According to PET-OMat-S (machine-learned potential), AlNi₂PtCu₄ (R3̄m, No. 166) has an enthalpy of formation of -0.14 eV/atom.
At the BLYP level, VTiO₄ (Cmmm, No. 65) shows an enthalpy of formation of -2.87 eV/atom.
At the PBE+U level, Ba2LaMn2O7 (I4/mmm) shows an enthalpy of formation of -2.81 eV/atom.
According to MACE-MPA-0+D3(BJ) (machine-learned potential), Cu2ZnSnS4 (I-42m) has an enthalpy of formation of -0.52 eV/atom. Experimentally, Cu2ZnSnS4 (I-4) has a formation enthalpy of -467.6 kJ/mol.
At the DFT-PBEsol level, LiNiF₃ (Pm3̄m, No. 221) (remark: doubtful) shows an enthalpy of formation of -1.88 eV/atom.
According to DFT-PBEsol, AgB (P6₃/mmc, No. 194) has an enthalpy of formation of 0.47 eV/atom.
According to DFT-PBE, Mn₄BAs₂ (P6̄2m, No. 189) has an enthalpy of formation of -0.15 eV/atom.
At the DFT-PBE level, Si₃Ge₂Sn (P3m1, No. 156) shows an enthalpy of formation of 0.10 eV/atom.